DFT results

Formula & Space group & Method & Result & measured \\
\hline
Ga5Pu3O12 & Ia-3d & hybrid DFT (HSE06) & calculated least direct gap 1.99 eV & - \\
barium magnesium orthosilicate & P6_3 & hybrid DFT (HSE06) & calculated least direct gap 5.90 eV & - \\
half-Heusler ScNiSb & F-43m & hybrid DFT (HSE06) & calculated least direct gap 1.55 eV; calculated band gap with spin-orbit coupling 0.35 eV & band gap = 0.38 eV (Arrhenius fit of resistivity) \\
Cs3TaTe4 & Pnma & hybrid DFT (HSE06) & calculated least direct gap 2.38 eV; calculated band gap with spin-orbit coupling 2.28 eV & - \\